Computed values

DFT-HSE06 gives Se2Sn (P6_222, no. 180) a calculated electronic band gap of 0.89 eV. In experiments on Se2Sn (P-3m1), the band gap is 1.03 eV. PET-MAD-S 1.6+D3(BJ) (machine-learned potential) predicts that ZnCdHg8S10 (C222) has a Voigt–Reuss–Hill shear modulus of 12.93 GPa, an aggregate Young's modulus Y (VRH) of 36.15 GPa, a highest phonon frequency at q = 0 for the cell used in the calculation of 297.7 cm⁻¹ and a ΔH_mix relative to CdHg4S5 (I-4m2) and ZnHg4S5 (I-4m2) of -2.428 meV per atom. GFN1-xTB (tight binding) gives AlGaP2 (P-4m2, no. 115) a Voigt–Reuss–Hill shear modulus of 37.46 GPa, an aggregate Young's modulus Y (VRH) of 95.21 GPa, a C11 of 126.4 GPa, a C12 of 29.98 GPa, a C13 of 51.74 GPa and a C33 of 103.3 GPa. DFT-PBE predicts that the (11-20) facet of C2HfSi (R3m, no. 160) (film 9.9 angstroms in thickness) has a surface energy γ of 1.34 J m⁻². DFT-PBEsol predicts that Sc4AsP3 (Pm-3m) has a Voigt–Reuss–Hill shear modulus of 64.27 GPa, an aggregate Young's modulus Y (VRH) of 159.2 GPa, a highest phonon frequency at q = 0 for the cell used in the calculation of 312.8 cm⁻¹, a ΔH_mix relative to ScAs (Fm-3m) and ScP (Fm-3m) of 8.845 meV per atom, a VRH Poisson's ratio of 0.239 and an isotropic aggregate V_P of 6.934 km s⁻¹. DFT-PBEsol predicts that Li2Na3O6Re (C2, no. 5) has a cell volume per atom of 10.8 A^3/atom. HSE06@PBE predicts that monoclinic LaTaO4 (P21/c) has a calculated widest DOS gap near the Fermi level E_F of 5.419 eV and a calculated gap between the highest occupied and lowest unoccupied levels of 5.419 eV. DFT-PBE predicts that the (110) facet of zinc-blende CdTe (F-43m, no. 216) (film 11.5 angstroms in thickness) has an electron affinity (EA) of 3.81 eV. Measurements on CdTe (F-43m) find an electron affinity of 4.28 eV. DFT-PBE gives N on the O site in Bi2O2S (I4/mmm, no. 139) (1 out of 10) a net spin magnetic moment per cell of 0.991 μB and a highest spin moment of any atom of 0.221 μB. PW91 predicts that PdCu3As2 (P-4m2) (remark: doubtful: it includes the strain energy of another functional's geometry) has an E_form of 0.04 eV atom⁻¹. DFT-HSE06 predicts that the (11-20) facet of As2GaIn2Sb (P3m1, no. 156) (film 4.4 angstroms in thickness) has an IP of 5.42 eV. MACE-MPA-0 (machine-learned potential) gives Al3Bi2InSb2 (Fmm2, no. 42) (remark: doubtful: it includes the strain energy of another functional's geometry) an E_form of 0.08 eV atom⁻¹. DFT-PBEsol predicts that the (11-20) facet of PTa (P-6m2, no. 187) (film 6.6 angstroms in thickness) has a surface energy γ of 2.81 J m⁻². DFT-PBEsol predicts that In substituting for Zn in Cu2ZnSnS4 (I-42m) (1 in 4) has a cell length a of 5.444 Å, a lattice constant c of 10.77 Å, an avg. dopant–NN distance (4 neighbors) of 2.489 Å and a volume change per atom of 2.647 %. DFT-PBE predicts that Zn on the Al site in AlB2Cr2 (Cmmm, no. 65) (1 out of 5) has a D(E) averaged from about 0.4 eV below to about 0.4 eV above E_F of 0.588 states/eV per atom. DFT-PBE predicts that the (100) facet of N6Sc5Y (C2/m, no. 12) (film 4.9 angstroms in thickness) has a mean nearest-neighbour distance of 2.209 Å, a vertical distance between the film's topmost and bottommost nuclei of 3.153 Å and a shortest nearest-neighbor distance of 2.188 Å. DFT-PBEsol gives NiPt (P-6m2, no. 187) a D(E) averaged from about 0.2 eV below to about 0.2 eV above E_F of 1.694 states/eV per atom, a spin polarization near the Fermi level of -74.56 % and a highest spin moment of any atom of 0.801 μB. Experiment gives Ni0.5Pt0.5 (alloy, Fm-3m) an ordered moment of 0.28 μB (for Ni, magnetic diffuse neutron scattering). PBE+D3(BJ) predicts that the (11-20) facet of α-AlLiO2 (R-3m, no. 166) (film 8.5 angstroms in thickness) has an electron affinity (EA) of 2.33 eV. DFT-PBE gives Cl4La3LuO4 (I4mm, no. 107) an E_form of -3.12 eV atom⁻¹. DFT-r2SCAN predicts that the (010) surface of beta-Ag2Te (P21/c) (6.6 Å film) has an electron affinity (EA) of 4.31 eV. DFT (LDA) gives an atomically thin sheet of Br5I3Mg4 an IP of 6.51 eV. MACE-MPA-0 (machine-learned potential) predicts that the (010) facet of CN2Ti3 (Immm, no. 71) (film 4.2 angstroms in thickness) has a surface energy γ of 1.87 J m⁻². DFT-PBEsol gives I on the Te site (site 1 of 2) in Se2Te3Zn5 (F222, no. 22) (1 out of 9) (remark: doubtful: it includes the strain energy of another functional's geometry) a ΔE_sub of 0.98 eV. DFT-PBE gives HfNi3 (P6_3/mmc, no. 194) a D(E) averaged from about 0.2 eV below to about 0.2 eV above E_F of 0.257 states/eV per atom. DFT-PBEsol gives the (010) surface of SnSi4C2Ge3 (Cm) (5.5 Å film) a mean nearest-neighbour distance of 2.046 Å, a vertical distance between the film's topmost and bottommost nuclei of 4.699 Å and a shortest nearest-neighbor distance of 1.773 Å. DFT (LDA) predicts that the (0001) surface of rhombohedral Bi (R-3m) (3.9 Å film) (remark: doubtful: it includes the strain energy of another functional's geometry) has a surface energy γ of 0.28 J m⁻². In the lab, Bi (phase not stated) shows a mean surface energy of 0.55 J/m² (523 K, approximate value). DFT-PBEsol gives the (11-20) surface of MgCdSe2 (P3m1) (4.3 Å film) a surface energy γ of 0.39 J m⁻². DFT-PBE predicts that the (110) facet of Mg2PdZn (Fm-3m, no. 225) (film 4.6 angstroms in thickness) has a surface energy γ of 0.85 J m⁻². DFT-PBE gives a neutral Cd vacancy in BaCd2Sb2 (P-3m1) (30-atom cell) a D(E) averaged from about 0.4 eV below to about 0.4 eV above E_F of 0.283 states/eV per atom. PET-OMAD-S (machine-learned potential) gives the (11-20) facet of C2GaV (P6_3mc, no. 186) (film 6.6 angstroms in thickness) a surface energy γ of 1.95 J m⁻². DFT-PBE gives a neutral Ga-site vacancy in AlC2GaZr4 (P-6m2, no. 187) (supercell of 32 atoms) a mean outward displacement of first-shell atoms from the defect site of -0.003 Å and a max. displacement of host atoms of 0.108 Å. DFT-r2SCAN predicts that the neutral Te self-interstitial in Ga4S2SeTe (P3m1, no. 156) (32-atom supercell, elemental reference states) (remark: doubtful: it includes the strain energy of another functional's geometry) has an E_form of 2.54 eV.